{"compound": "PbBe4SSe4", "space_group": "I-4m2", "method": "DFT (r2SCAN)", "cell volume per atom [Å³/atom]": 19.8}
{"compound": "tantalum cobalt antimonide (TaCo2Sb2)", "space_group": "P-3m1", "method": "optB86b-vdW", "cell volume per atom [Å³/atom]": 20.2}
{"compound": "intermetallic HfMoV4", "space_group": "F-43m", "method": "DFT (r2SCAN)", "cell volume per atom [Å³/atom]": 15.1}
{"compound": "cesium palladium fluoride (Cs2PdF6)", "space_group": "P-3m1", "method": "SevenNet-l3i5 (machine-learned potential)", "cell volume per atom [Å³/atom]": 19.9, "lab value": "Cs2PdF6 (Fm-3m): volume 20.25 Å³/atom (diffraction)"}
{"compound": "lead molybdenum fluoride (PbMoF6)", "space_group": "R-3", "method": "hybrid DFT (HSE06)", "cell volume per atom [Å³/atom]": 20.7}
{"compound": "Y3Zn2CdIn6", "space_group": "C2/m", "method": "DFT-PBEsol", "cell volume per atom [Å³/atom]": 22.2}
{"compound": "Sr2Pb2Ge2Sb3As", "space_group": "Cm", "method": "DFT (r2SCAN)", "cell volume per atom [Å³/atom]": 30.8}
{"compound": "ordered PbSe0.5S1.5", "space_group": "Fmm2", "method": "DFT-PBEsol", "cell volume per atom [Å³/atom]": 23.8}
{"compound": "CdInPS", "space_group": "R3m", "system": "uniaxial [0001] strain of +2.4%", "method": "DFT-PBEsol", "cell volume per atom [Å³/atom]": 25.3}
{"compound": "CsCl-type KH", "space_group": "Pm-3m", "system": "-1.2% biaxial strain in the (001) plane", "method": "optPBE-vdW", "cell volume per atom [Å³/atom]": 19.0, "lab value": "unstrained KH (Fm-3m): volume 23.15 Å³/atom (diffraction)"}
{"compound": "D019 Mn3Ge", "method": "hybrid DFT (HSE06)", "cell volume per atom [Å³/atom]": 16.5}
{"compound": "intermetallic Mn3Ga", "space_group": "Fm-3m", "method": "DFT (r2SCAN)", "cell volume per atom [Å³/atom]": 14.6}
{"compound": "rock-salt TiC", "space_group": "Fm-3m", "method": "PET-MAD-S 1.6 (machine-learned potential)", "cell volume per atom [Å³/atom]": 10.3, "lab value": "volume 10.13 Å³/atom (diffraction)"}
{"compound": "Mg2Pb3S3Se2", "space_group": "R-3m", "method": "DFT (r2SCAN)", "cell volume per atom [Å³/atom]": 24.1}
{"compound": "Ta2Pt3", "space_group": "I4/mmm", "method": "SCAN+rVV10", "cell volume per atom [Å³/atom]": 16.0}
{"compound": "strontium magnesium zinc nitride (SrMgZnN2)", "space_group": "I4mm", "method": "DFT (r2SCAN)", "cell volume per atom [Å³/atom]": 16.2}
{"compound": "ordered RuAl0.5Ga0.5", "space_group": "P4/mmm", "method": "PET-OMat-S (machine-learned potential)", "cell volume per atom [Å³/atom]": 13.7}
{"compound": "Ti3Zn6SiGe2", "space_group": "C2/m", "method": "DFT (r2SCAN)", "cell volume per atom [Å³/atom]": 14.5}
{"compound": "GeSiC2", "space_group": "P-4m2", "system": "+1.2% biaxial strain in the (001) plane", "method": "DFT (r2SCAN)", "cell volume per atom [Å³/atom]": 11.3}
{"compound": "Ni3S2", "space_group": "R32", "method": "MACE-MPA-0 (machine-learned potential)", "cell volume per atom [Å³/atom]": 13.4, "lab value": "volume 13.60 Å³/atom (diffraction)"}
{"compound": "strontium gallium aluminum telluride (SrGaAlTe4)", "space_group": "P4/nbm", "method": "Hartree-Fock", "cell volume per atom [Å³/atom]": 38.4}
{"compound": "rock-salt ScP", "space_group": "Fm-3m", "method": "DFT-PBEsol", "cell volume per atom [Å³/atom]": 18.1, "lab value": "volume 18.74 Å³/atom (diffraction)"}
{"compound": "barium strontium bismuth bromide (BaSrBiBr)", "space_group": "R-3m", "method": "DFT (r2SCAN)", "cell volume per atom [Å³/atom]": 42.5}
{"compound": "Mg4GeSe5", "space_group": "I4/m", "method": "DFT-PBEsol", "cell volume per atom [Å³/atom]": 20.6}
{"compound": "intermetallic NiCu3Ag2", "space_group": "P-3m1", "system": "uniaxial [0001] strain of +2%", "method": "DFT (r2SCAN)", "cell volume per atom [Å³/atom]": 13.5}
{"compound": "ordered Ba0.25Ca0.75Se", "space_group": "P4/mmm", "method": "DFT (r2SCAN)", "cell volume per atom [Å³/atom]": 29.2}
{"compound": "gold fluoride (AuF2)", "space_group": "Cmce", "system": "uniaxial [001] strain of -1%", "method": "HSE06+D3(BJ)", "cell volume per atom [Å³/atom]": 16.0}
{"compound": "La3Sb2Te", "space_group": "P-3m1", "method": "hybrid DFT (HSE06)", "cell volume per atom [Å³/atom]": 34.5}
{"compound": "BaCaIn2Al2Te8", "space_group": "P422", "method": "OFR2", "cell volume per atom [Å³/atom]": 34.3}
{"compound": "In3Al2N3P2", "space_group": "R3m", "method": "hybrid DFT (HSE06)", "cell volume per atom [Å³/atom]": 17.0}
{"compound": "strontium oxide (SrO)", "space_group": "P63/mmc", "method": "rigid-ion Morse (force field)", "cell volume per atom [Å³/atom]": 17.2, "lab value": "SrO (Fm-3m): volume 17.19 Å³/atom (298 K, diffraction)"}
{"compound": "barium aluminum gallium oxide (BaAlGaO4)", "space_group": "Cc", "method": "DFT-PBEsol", "cell volume per atom [Å³/atom]": 15.1}